Computed values

At the PET-OMat-S (machine-learned potential) level, Co3Ni2AgSb6 [#148] shows a volume of 18.2 Å³/atom.

At the BEEF-vdW level, Li2LaRuO6 [#225] shows a volume of 15.2 Å³/atom.

At the rigid-ion Morse (force field) level, orthorhombic calcium zirconate [#62] (under biaxial strain of +0.8% in the (010) plane) shows a volume of 13.1 Å³/atom. Measurements on unstrained CaZrO3 (Pnma) find a volume of 12.87 Å³/atom (diffraction).

According to SevenNet-0+D3(BJ) (machine-learned potential), C28F14O6 [#14] has a volume of 13.4 Å³/atom.